Simulation summary

| formula | symmetry | case | functional | remark | result | measured |
|---|---|---|---|---|---|---|
| Co$_2$NiSi$_6$ | I4/mmm | (1 0 0)-oriented surface, 7.6 Å thick film | DFT-PBE | - | mean nearest-neighbour distance 2.315 Å; film thickness (nucleus to nucleus) 6.059 Å; shortest interatomic distance 2.264 Å | - |
| gallium(III) phosphide | - | - | MS2 | doubtful: it includes the strain energy of another functional's geometry | heat of formation -0.4 eV/atom | formation enthalpy -103 kJ/mol (from red phosphorus, at 298 K, by solution calorimetry in liquid tin) |